Within PBEsol, HfSnSi₂O₈ [Immm] is found to have a calculated smallest direct gap of 2.516 eV. Measurements on TiFe2 (P63/mmc) find an ordered moment of 1.4 μB (for Fe, the largest, on the 6h site, at 4 K). Within r2SCAN, C14 Laves phase TiFe₂ [P6₃/mmc] (+3.6% uniaxial deformation along [0001], cell otherwise fixed) (remark: doubtful) is found to have an electronic DOS in a window of about ±0.4 eV centered on the Fermi energy of 0.645 states/eV per atom, a spin polarization near E_F of -13.32 % and a maximum atom-resolved spin moment of 2.504 Bohr magnetons.